First-principles data

A 2D sheet of TiS$_{5}$ (space group Cmcm) (2-layer slab) was studied in r2SCAN+D3(BJ), where its average distance from each atom to its closest neighbor equals 2.250 Å, its thickness excluding van der Waals radii equals 11.19 Å and its avg. interlayer spacing equals 6.400 Å.
Within DFT (PBEsol), ScNi2Pt2Au (space group Imm2) is found to have an atomic volume of 14.7 Å3/atom.
ordered Zr$_{0.5}$Ti$_{1.5}$V$_{3}$Ir (space group R3m) was studied in r2SCAN+SOC, where its E$_{f}$ equals -0.45 eV/atom.
Within hybrid DFT (HSE06), Al substituting for Ga in HfZr2Ga2 (space group P4/mbm) (1 in 12) is found to have a substitutional energy of 0.41 eV.
Within DFT (PBEsol), a molybdenum substitutional on hafnium (Mo$_{Hf}$) (site 4 of 4) in Ti$_{3}$Hf$_{4}$CN$_{6}$ (space group R3m) (with 25% molybdenum) is found to have a density of states N(E) averaged over approximately E$_{F}$ ± 0.4 eV of 0.409 states/eV per atom.
Within DFT (PBEsol), Pb$_{3}$Li$_{8}$ (space group C2/m) is found to have an atomic volume of 18.5 Å3/atom. Measurements on Pb3Li8 (R-3m) find a volume of 19.03 Å³/atom (diffraction).
A sheet of HfNbS2Te2 (space group P2/m) (2 layers) was studied in DFT (r2SCAN), where its calculated bandgap energy equals 0.00 eV.
Sn$_{2}$AuNi$_{2}$Sb$_{2}$ (space group R-3m) was studied in SevenNet-0 (machine-learned potential) (remark: without LO-TO splitting), where its maximum zone-center phonon frequency (no LO-TO splitting) equals 148 cm⁻¹.
Within TM, a selenium substitutional on boron (Se$_{B}$) in FeW$_{2}$B$_{2}$ (space group P4/mbm) (substitution level 1/12) (remark: doubtful: it includes the strain energy of another functional's geometry) is found to have a substitutional energy of 4.99 eV.
The (010) facet of Sn$_{2}$Au$_{3}$Pd$_{2}$ (space group C2/m) (8.7 Å thick) was studied in vdW-DF3-opt2, where its WF equals 4.88 eV.
A thin film exposing the (100) face of CuPd$_{2}$Zr (approximately 8 Å in thickness, {110}-oriented in the parent tetragonal frame, nickel in place of the outermost copper) was studied in hybrid DFT (HSE06) (remark: doubtful), where its density of states N(E) averaged over approximately E$_{F}$ ± 0.2 eV equals 0.591 states/eV per atom.
Within BLYP+D3, a neutral vacancy on the aluminum sublattice (V$_{Al}$) (next to 4 P) in Al$_{5}$NP$_{4}$ (space group I-4) (supercell of 30 atoms) is found to have a net spin magnetisation per cell of 3 Bohr magnetons and a maximum site-projected spin moment of 0.492 Bohr magnetons.
Rh$_{3}$Sr$_{2}$Sb$_{4}$ (space group Fmmm) was studied in MACE-MPA-0 (machine-learned potential), where its bulk modulus equals 44 GPa.
Within DFT (PBEsol), Ca2Rh2SiGeN2 (space group P21/m) is found to have a density of states N(E) averaged over approximately E$_{F}$ ± 0.4 eV of 0.210 states/eV per atom.
Within r2SCAN+rVV10, a palladium substitutional on copper (Pd$_{Cu}$) (next to 4 Al and 8 Cu) in Al$_{4}$Cu$_{5}$ (space group I4/mmm) (substitution level 1/15) is found to have a density of states N(E) averaged over approximately E$_{F}$ ± 0.4 eV of 0.234 states/eV per atom.
The (10-10) surface of Pb2SnS2Te (space group P-3m1) (11.1 Å film) was studied in PET-OMat-S (machine-learned potential) (remark: doubtful: the cell's symmetry or starting geometry may have kept it from a lower structure), where its γ$_{surf}$ equals 0.26 J m-2.
Within DFT (PBEsol), the (010) facet of RbBr$_{2}$Cl (space group Cm) (7.7 Å thick) is found to have a γ$_{surf}$ of 0.12 J m-2.
A neutral Cu-on-Al antisite (next to 8 Al and 4 W) in W2RuCuAl4 (space group Pmm2) (32-atom cell, from the pure elements) was studied in WC (remark: doubtful: it includes the strain energy of another functional's geometry), where its E$_{f}$ equals 1.11 eV.
A rhenium substitutional on molybdenum (Re$_{Mo}$) (next to 8 W) in Mo$_{4}$W$_{3}$Ta (space group Pmmm) (substitution level 1/16) was studied in hybrid DFT (HSE06), where its density of states N(E) averaged over approximately E$_{F}$ ± 0.4 eV equals 0.358 states/eV per atom.
Within DFT (PBEsol), the (010) facet of Sn$_{2}$CuLa$_{8}$ (space group P-1) (12.9 Å thick) is found to have a WF of 3.22 eV.
Within SevenNet-l3i5 (machine-learned potential), ZnCaOS (space group P6$_{3}$mc) is found to have an atomic volume of 17.7 Å3/atom.
Within HSE12s, the (11-20) facet of SnTi$_{2}$N (space group R3m) (6.1 Å thick) is found to have a calculated bandgap energy of 0.00 eV.
The (010) facet of BiY$_{2}$SbO$_{8}$ (space group Cmmm) (10.8 Å thick) was studied in r2SCAN+rVV10, where its calculated bandgap energy equals 0.72 eV.
A gold substitutional on molybdenum (Au$_{Mo}$) in Al$_{5}$Mo (space group R-3c) (substitution level 1/8) was studied in DFT (r2SCAN), where its a equals 4.894 Å, its length of lattice vector c equals 26.48 Å, its average bond length at the dopant site (12 nearest neighbors) equals 2.835 Å and its ΔV/V (per-atom volumes) equals 0.647 %.